Calculated properties

ZrTa2Fe3 [No. 123], FM spin arrangement | DFT-PBEsol | volume per atom: 14 Å³ per atom
Ag2GeS2Te [No. 44], under +4.5% shear between [001] and [100] | DFT (LDA) (remark: doubtful: the gap is so narrow that the bands may be crossed or inverted) | calculated electronic band gap: 0.1 eV
Co2AgCu [No. 99] | DFT-r2SCAN | density of states N(E) averaged over approximately E_F ± 0.2 eV: 0.552 states/eV per atom | mean Fermi speed: 5.160 10⁵ m/s | spin polarization near E_F: -51.01 % | maximum local spin moment: 1.958 Bohr magnetons | local orbital moment on the most magnetic species: 0.087 Bohr magnetons
rhombohedral potassium niobium oxide [No. 160] | DFT-PBEsol | volume per atom: 13 Å³ per atom [experiment: KNbO3 (P4mm): volume = 12.98 Å³/atom (diffraction)]
Sc3Co2Zn [No. 123] | DFT-r2SCAN (remark: not the ground state; doubtful) | density of states N(E) averaged over approximately E_F ± 0.2 eV: 0.540 states/eV per atom | modulus of rigidity (Hill average): 55.90 GPa | Young's modulus (Voigt–Reuss–Hill average): 143.1 GPa | single-crystal elastic constant C11: 182.7 GPa | single-crystal elastic constant C12: 74.34 GPa | single-crystal elastic constant C13: 76.36 GPa
TiAgZn2 [Fm-3m] | DFT-PBEsol | volume per atom: 15 Å³ per atom
AlB3N4 [No. 8] | ωB97X | calculated electronic band gap: 9.0 eV
Cu2CdHfSe4 [No. 121], ε_[001] = -0.5%, uniaxial | DFT-HSE06 | calculated electronic band gap: 2.0 eV
TaNb2W4Ti [No. 166] | DFT-PBEsol | formation energy: -0.1 eV per atom
RbYIn2Br6 [No. 146], ε_biax = +0.8% in the (10-10) plane | DFT-PBEsol | volume per atom: 38 Å³ per atom
YAgO2 [No. 166] | B3PW91 | volume per atom: 17 Å³ per atom
SnGe3 [No. 115] | HSEsol | calculated electronic band gap: 0.0 eV
LaPtInO6 [No. 149] | MACE-MPA-0 (machine-learned potential) | incompressibility: 103 GPa
baddeleyite titania | DFT-r2SCAN | modulus of rigidity (Hill average): 99.33 GPa | Young's modulus (Voigt–Reuss–Hill average): 253.4 GPa | Poisson's ratio from the Hill-averaged bulk and shear moduli: 0.275 | aggregate compressional wave velocity V_P: 8.371 km/s | transverse elastic wave velocity in the polycrystal: 4.661 km/s [experiment: TiO2 (phase not stated): shear modulus = 112 GPa (298 K, isotropic average from single-crystal elastic constants), Young's modulus = 282 GPa, Poisson's ratio = 0.28 (polycrystal, 298 K), longitudinal speed of sound = 9.26 km/s (298 K); TiO2 (rutile, P42/mnm): transverse speed of sound = 5.04 km/s]
ScTaS4 [No. 10] | HISS+SOC | calculated electronic band gap: 1.1 eV
Ni2In [No. 63] | mBEEF | density of states N(E) averaged over approximately E_F ± 0.2 eV: 0.718 states/eV per atom | structural energy difference relative to the P63/mmc form: -20.58 meV per atom
NbCd3 [No. 221] | MACE-MPA-0 (machine-learned potential) | formation energy: 0.2 eV per atom
AuCl3 [P21/c] | evGW@r2SCAN | calculated direct band gap: 4.548 eV
CrV2WN4 [No. 187], 9% unlike-species pairs, P-6m2 ordering | SevenNet-0 (machine-learned potential) | volume per atom: 9 Å³ per atom
Y4SnTe4 [No. 12] | DFT-PBEsol | volume per atom: 31 Å³ per atom
Zr6FeAl2 [No. 189] | MACE-MPA-0 (machine-learned potential) | volume per atom: 20 Å³ per atom [experiment: volume = 20.29 Å³/atom (diffraction)]
ScPO4 [P6222] | MACE-MPA-0 (machine-learned potential) | lowest optical phonon frequency at Γ (imaginary shown as negative): -57.82 cm-1
Ti2TaNbNi2Ga10 [I4/mmm] | SevenNet-l3i5 (machine-learned potential) | volume per atom: 16 Å³ per atom
SnSi5CGe5 [P3m1] | PET-OMAD-S (machine-learned potential) (remark: without LO-TO splitting) | top zone-centre optical mode: 725 cm-1
IrInS4 [No. 10] | RPA@r2SCAN | formation energy: -0.5 eV per atom
Cd3SbI3 [Pm] | SG4 | hole effective mass (harmonic mean over directions): 0.209 m0
Pu3Si2 [No. 127] | N12 | volume per atom: 22 Å³ per atom
Pd2AuTl [No. 123] | PET-MAD-S 1.6 (machine-learned potential) | energy relative to the Fm-3m ordering: 71.96 meV per atom
Mg4Rh2NiAu [R-3m] | DFT (LDA) | density of states N(E) averaged over approximately E_F ± 0.2 eV: 0.249 states/eV per atom
B5PAs3Sb [R3m], +0.5% biaxial strain in the (0001) plane | GFN1-xTB (tight binding) | CBM effective mass: 0.38 m0
1T-vanadium disulfide [No. 164], under 4.5 GPa pressure | vdW-DF-cx | density of states N(E) averaged over approximately E_F ± 0.2 eV: 0.692 states/eV per atom | mean Fermi speed: 3.372 10⁵ m/s
TiFe3Al2 [No. 123] | AM05 | calculated electronic band gap: 0.0 eV